Calculated properties

- AuGePSe (R3m): HSE06 mean atomic volume 22.8 Å³/atom
- monoclinic La4S2TeSeH4 (#12): HSE06 mean atomic volume 19.5 Å³/atom
- rhombohedral NaCd2InBr6 (#146): r2SCAN mean atomic volume 30.8 Å³/atom
- tetragonal Cu5InTe (#123): r2SCAN mean atomic volume 15.9 Å³/atom
- tetragonal BaRuNiGe2 (#119): SevenNet-0 (machine-learned potential) (remark: doubtful: it relaxed to a cell whose proportions differ from the given one's by over 8%) mean atomic volume 21.2 Å³/atom
- α-Ga2O3 (R-3c), -2.4% biaxial strain in the (10-10) plane: PBEsol mean atomic volume 9.4 Å³/atom [experiment: unstrained Ga2O3 (C2/m): volume = 10.44 Å³/atom (273 K, diffraction)]
- tetragonal RbScF2BrCl (#139): PET-MAD-S 1.6 (machine-learned potential) mean atomic volume 24.3 Å³/atom
- monoclinic In2Ti2O7 (#12), -1% biaxial strain in the (001) plane: HSE06 mean atomic volume 13.5 Å³/atom
- rhombohedral S, at 0.5 GPa: r2SCAN+D3(BJ) mean atomic volume 22.4 Å³/atom [experiment: S (R-3) at ambient pressure: volume = 23.56 Å³/atom (183 K, diffraction)]
- monoclinic PbCd3Se2Te2 (#8): r2SCAN mean atomic volume 33.2 Å³/atom
- trigonal In3BN3P (#156), -1% biaxial strain in the (11-20) plane: HISS mean atomic volume 14.2 Å³/atom
- NiAs-type SnCu (P63/mmc): PET-OMAD-S (machine-learned potential) mean atomic volume 18.2 Å³/atom [experiment: volume = 19.33 Å³/atom (diffraction)]
- rhombohedral CdPb2Zn2Se5 (#160): r2SCAN mean atomic volume 29.7 Å³/atom
- high-temperature Ru2Ge3, +1.5% biaxial strain in the (001) plane: PET-OMat-S (machine-learned potential) mean atomic volume 15.9 Å³/atom [experiment: unstrained Ru2Ge3 (P-4c2): volume = 14.76 Å³/atom (diffraction)]
- CrB-type NbB, +1.5% biaxial strain in the (010) plane: PET-OMat-S (machine-learned potential) mean atomic volume 11.8 Å³/atom [experiment: unstrained NbB (Cmcm): volume = 11.39 Å³/atom (diffraction)]
- tetragonal ordered Ba0.25Sr0.75ClBr (#107): r2SCAN mean atomic volume 32.3 Å³/atom